A two-dimensional structure of ordered GeS₀.₅Se₀.₅ [Pmc2₁] (1 layer) was studied in HSE06@PBE, where its E_vac − E_VBM equals 4.90 eV. In experiments on GeS0.5Se0.5 (alloy, Pnma), the ionisation energy is 5.6 eV (XPS).

Within LDA, the (11-20) surface plane of B₂NP [P3m1] (8.6 Å film) is found to have a conduction band minimum below the vacuum level of 4.16 eV.

Within GGA-PBEsol, the (11-20) surface plane of hexagonal cadmium telluride (11.7 Å film) is found to have a conduction band minimum below the vacuum level of 4.06 eV. Measurements on CdTe (cubic, F-43m) find an electron affinity of 4.28 eV.

ordered In₀.₂₅Ga₀.₇₅AlO₃ [R3] was studied in MACE-MPA-0 (machine-learned potential), where its V/N equals 9.6 Å^3/atom.

Within MACE-MPA-0 (machine-learned potential), BaSrTiPbO₆ [Cm] is found to have a V/N of 14.2 Å^3/atom.

Within GGA-PBE, Na2TaBiO6 [P4/mmm] is found to have a lattice constant a of 4.080 Å, a c of 8.173 Å, a volumetric mass density of 6.490 g cm⁻³, a mean nearest-neighbour (NN) spacing of 2.168 Å and a mean interatomic distance between bismuth and its 6 nearest neighbouring atoms of 2.070 Å.

Within GGA-PBE, nitrogen-site carbon (next to 2 Al and 2 Ga) in ordered Ga₀.₂Al₀.₈N [Imm2] (20% C) is found to have a theoretical gap between the highest occupied and lowest unoccupied levels of 0.000 eV.

Within Stillinger-Weber (force field), Cd₂HgSeTe₂ [P3m1] is found to have a lowest q = 0 optical phonon frequency ν_opt (minus sign if imaginary) of 38.76 1/cm.

Within r2SCAN+D3(BJ), a neutral selenium vacancy defect in ordered TiS₁.₅Se₀.₅ [P3m1] (24-atom cell, from the pure elements) is found to have a formation energy E_f of 2.80 eV.

The (110) surface plane of silica [I-4] (18.8 Å film) was studied in AM05, where its conduction band minimum below the vacuum level equals 4.19 eV. When SiO2 (amorphous) is measured, the electron affinity is 0.9 eV (300 K, approximate).

The (100) surface of Ga2AlAs2Sb [Pmn21] (4.1 Å film) was studied in HSE06@PBE, where its E_vac − E_VBM equals 5.56 eV.

The (11-20) surface plane of CuPt-ordered GaP₀.₅As₀.₅ [R3m] (3.9 Å film) was studied in LDA, where its conduction band minimum below the vacuum level equals 3.96 eV.